| Compound | Space group | Case | Functional | Remark | Calculated band gap [eV] | expt. |
|---|---|---|---|---|---|---|
| RbCuSe | Pmma | - | r2SCAN+rVV10 | - | 1.58 | - |
| cubic BaSnO3 | Pm-3m | - | HSEsol | - | 2.85 | band gap 2.95 eV (cubic perovskite, single crystal, optical transmission) |
| Sr7Br12 | R-3 | - | HSEsol | - | 1.61 | - |
| Pd2RhTe2 | P-3m1 | - | r2SCAN+rVV10 | - | 0.00 | - |
| PX-phase PbTiO3 | - | - | hybrid DFT (HSE06) | - | 3.51 | - |
| AlThSbO6 | P312 | - | hybrid DFT (HSE06) | - | 5.66 | - |
| ThZr5Pt3 | Fmm2 | - | DFT (r2SCAN) | - | 0.00 | - |
| CsOH | Pnma | - | hybrid DFT (HSE06) | - | 5.55 | - |
| Li2MgSiSe4 | Pmn2_1 | - | QSGW | - | 5.06 | - |
| Ti5O9 | P4/m | - | r2SCAN+U | - | 0.48 | - |
| KPtCrF6 | F-43m | - | r2SCAN+U | - | 1.80 | - |
| MgHfOsSn | F-43m | - | DFT (r2SCAN) | - | 0.72 | - |
| Hf3BN | P2_1/m | - | DFT-PBEsol | - | 0.00 | - |
| RbRa2Nb3O10 | Cm | - | hybrid DFT (HSE06) | - | 3.42 | - |
| Na2PtH4 | I4/mmm | start: r²SCAN | GW (G0W0 from r2SCAN) | - | 4.45 | - |
| CaAuP | P-6m2 | - | DFT (r2SCAN) | - | 0.00 | - |
| RhSbO4 | Pnc2 | - | DFT (r2SCAN) | - | 1.03 | - |
| AgBi2O2Cl3 | I4/mmm | - | r2SCAN+rVV10 | - | 0.47 | - |
| CsMgCl3 | P6_3/mmc | - | DD-RSH-CAM with spin-orbit coupling | - | 8.93 | band gap 8.5 eV |
| demicheleite-(Br) (BiSBr) | - | - | hybrid DFT (HSE06) | - | 2.70 | optical gap 1.96 eV (optical absorption) |
| KCrF4 | P4/mmm | - | r2SCAN+U | - | 3.22 | - |
| Pt8Si3 | I4/mmm | - | DFT (r2SCAN) | - | 0.00 | - |
| BaPdH6 | R-3m | - | hybrid DFT (HSE06) | - | 2.98 | - |
| SrAgAs | P63/mmc | - | hybrid DFT (HSE06) | - | 0.43 | - |
| NaCdMoF6 | P-31c | - | r2SCAN+U | - | 3.10 | - |
| HfCuSi2 | P4/nmm | - | DFT-PBE | - | 0.00 | - |
| ordered Cs0.5Rb0.5SnI3 | Fm-3m | - | HSEsol | - | 0.46 | Cs0.5Rb0.5SnI3 (alloy, Pnma): band gap 1.5 eV (film, photoluminescence peak) |
| Na6BeO4 | P6_3mc | - | hybrid DFT (HSE06) | - | 3.64 | - |
| TlIBr2 | R-3m | - | hybrid DFT (HSE06) | - | 2.33 | - |
| CsCl | Amm2 | - | r2SCAN+rVV10 | - | 5.50 | CsCl (Pm-3m): band gap 8.3 eV |
| HoCoBS | P4/nmm | - | DFT-PBE | 4f levels left out | 0.00 | - |
| Li2Ca | P6222 | - | DFT (r2SCAN) | - | 0.00 | - |